Computed values

## YInSe2 (R-3m)
r²SCAN+rVV10 results
atomic volume: 28.0 Å³/atom

## Zr3NiO (Cmcm)
r²SCAN results
atomic volume: 16.0 Å³/atom

## BaCaSn2O6 (P4/mmm)
r²SCAN results
atomic volume: 13.5 Å³/atom

## ZrRh3Ge2 (P21/m)
r²SCAN results
atomic volume: 15.4 Å³/atom

## Zr4IrGa (P4/mcc)
r²SCAN results
atomic volume: 20.5 Å³/atom

## Ta6AlSb (Pm-3)
r²SCAN results
atomic volume: 17.9 Å³/atom

## HfTi5N6 (C2/m)
r²SCAN results
atomic volume: 9.9 Å³/atom

## SrPd3Zn2 (P6/mmm)
r²SCAN results
atomic volume: 18.2 Å³/atom

## CaNi2Al (Pmma)
r²SCAN+rVV10 results
atomic volume: 16.5 Å³/atom

## CuCdAlS3 (Cm)
r²SCAN results
atomic volume: 20.5 Å³/atom

## BaNiGe2 (Cmcm)
r²SCAN results
atomic volume: 21.8 Å³/atom

## Rb2Mn(HPO4)(H2PO4)F2 (P21)
r²SCAN+U results
atomic volume: 12.6 Å³/atom

## Y2Al (Pnma), non-spin-polarized
r²SCAN results
atomic volume: 26.7 Å³/atom

## Y3InN (Pm-3m)
r²SCAN results
atomic volume: 22.2 Å³/atom

## Al2PN (I-42d)
r²SCAN results
atomic volume: 14.7 Å³/atom

## ZrMnFe (Amm2)
r²SCAN results
atomic volume: 15.6 Å³/atom

## Cu2InBS4 (I-4)
r²SCAN results
atomic volume: 17.5 Å³/atom

## double perovskite Ba2YSbO6 (Fm-3m)
r²SCAN results
atomic volume: 15.0 Å³/atom

## YCuSeS (P3m1)
r²SCAN results
atomic volume: 21.8 Å³/atom

## Mg3NiO4 (I4/mmm)
r²SCAN+U results
atomic volume: 9.3 Å³/atom

## hexagonal Y(OH)3
r²SCAN+rVV10 results
atomic volume: 8.5 Å³/atom
expt.: volume = 8.59 Å³/atom (diffraction)

## NiVO4 (C2/c)
r²SCAN results
atomic volume: 11.0 Å³/atom

## KCrF3 (I4/mcm)
r²SCAN+U results
atomic volume: 14.7 Å³/atom
expt.: volume = 14.69 Å³/atom (diffraction)

## Ba4Ir3O10 (Cmce)
r²SCAN results
atomic volume: 14.9 Å³/atom
expt.: volume = 14.98 Å³/atom (diffraction)